Calculated properties

Task: estimate the PBEsol+D3(BJ) result for a neutral H interstitial in BeZnTe2 (P-4m2) (32-atom cell).
Answer: net spin moment of the cell 1 μB and largest spin moment on one atom 0.259 μB

Task: estimate the MACE-MPA-0 (machine-learned potential) result for CsLi3Ta3NbS12 (R-3).
Answer: formation energy -0.88 eV per atom

Task: estimate the HISS result for the (001) surface of aluminum selenide (Al5Se8) (F-43m) (5.2 Å thick film).
Answer: calculated band gap 0.00 eV

Task: estimate the B3LYP result for lutetium indium fluoride (Lu2InF7) (Cmmm).
Answer: median energy of the optical transitions 11.97 eV

Task: estimate the HSEsol result for intermetallic Fe2RuNi2Cu (C2) (remark: doubtful: it includes the strain energy of another functional's geometry).
Answer: energy of mixing from Ru3Ni2Cu and Fe3Ni2Cu in the C2 structure 21.82 meV/atom

Q: What does HSE12 give for the (10-10) surface of hafnium gallium nitride (Hf2GaN) (P63/mmc) (13.8 Å thick film)?
A: The density of states within about 0.2 eV of the Fermi level is 0.322 states/eV per atom.

Task: estimate the PBEsol result for cobalt on the gallium site (CoGa) in GaN (gallium mononitride) (substituted fraction x = 1/18).
Answer: calculated widest gap near the Fermi level 0.860 eV and calculated gap between filled and empty levels 0.000 eV
When undoped GaN (P63mc) is measured, the band gap is 3.34 eV.

Task: estimate the r2SCAN+rVV10 result for a nanosheet of MgWO4 (magnesium wolframate) (C2/c) (2-layer slab).
Answer: electron affinity 4.30 eV

Q: What does r2SCAN give for the (100) surface of LaRuGe (P4/nmm) (8.6 Å film)?
A: The calculated band gap is 0.00 eV.

Q: What does r2SCAN give for a neutral hafnium-on-iridium antisite defect (HfIr) in intermetallic Hf2IrAl3 (R-3m) (24-atom supercell, elemental reference states)?
A: The formation energy is 3.11 eV.

Task: estimate the PBEsol+DMFT result for a (100)-oriented slab of NiS2 (nickel disulphide) (thickness of about 9 Å, with substitution of the outermost S by O).
Answer: largest lasting moment of a d shell in the paramagnet 0.327 μB, largest instantaneous moment of a d shell 1.100 μB and mass enhancement of the quasiparticles 1.646

Q: What does PBEsol+DMFT give for P substituting for Se (3-fold site) in SrMo6Se8 (R-3) (1 in 16)?
A: The largest lasting moment of a d shell in the paramagnet is 0.111 μB and the largest instantaneous moment of a d shell is 1.730 μB.

Q: What does PET-OMat-S (machine-learned potential) give for the (110) surface of intermetallic Sc2HfIn (P4/mmm) (6.9 Å thick film)?
A: The surface energy is 1.16 J/m².

Q: What does LDA give for germanium on the arsenic site (GeAs) in BaTiAs2O8 (C2/m) (substituted fraction x = 1/8)?
A: The net spin moment of the cell is 1.001 μB and the largest spin moment on one atom is 0.501 μB.

Task: estimate the r2SCAN+D3(BJ) result for SnSi3S4Te4 (P1).
Answer: onset of strong absorption (10 per μm) 2.510 eV, reflectance at 589 nm 25.22 %, refractive index at 589 nm 2.966, extinction coefficient at 589 nm 0.369, refractive index at 193 nm 2.099 and extinction coefficient at 193 nm 1.826

Task: estimate the PET-OMAD-S (machine-learned potential) result for Sc2C3N6 (R32).
Answer: elastic constant C44 32.99 GPa, highest zone-centre vibration of the computed cell 2067 cm⁻¹, Poisson's ratio (Hill average) 0.334, longitudinal speed of sound in a polycrystal 7.652 km/s, transverse speed of sound in a polycrystal 3.819 km/s and elastic Debye temperature 536.2 K

Task: estimate the LDA result for the (001) surface of Zr4CuSe4S4 (F-43m) (10.4 Å thick film).
Answer: density of states within about 0.2 eV of the Fermi level 0.310 states/eV per atom

Task: estimate the r2SCAN+D3(BJ)-ATM result for indium on the copper site (InCu) in chalcopyrite CuBSe2 (I-42d) (substituted fraction x = 1/10).
Answer: substitution energy 2.73 eV

Task: estimate the PBEsol result for the (110) surface of intermetallic Ti3Ta2Ru4Co (P4mm) (8.6 Å thick film).
Answer: surface energy 2.48 J/m²

Q: What does r2SCAN give for TlCdSbBr6 (P312)?
A: The mean electron effective mass is 1.07 electron masses.

Q: What does r2SCAN give for a (001) film of BaIrAs2 (about 11 Å thick (on the ordered crystal's own axes), with Ru for the outermost Ir)?
A: The work function is 3.26 eV.

Task: estimate the r2SCAN result for V5Ru (Cmmm).
Answer: density of states within about 0.4 eV of the Fermi level 1.000 states/eV per atom

Task: estimate the r2SCAN result for the (11-20) surface of hafnium telluride (HfTe) (P-6m2) (7.4 Å thick film).
Answer: electron affinity 3.59 eV

Task: estimate the LDA result for SbP3 (R3).
Answer: volume 21.4 Å³ per atom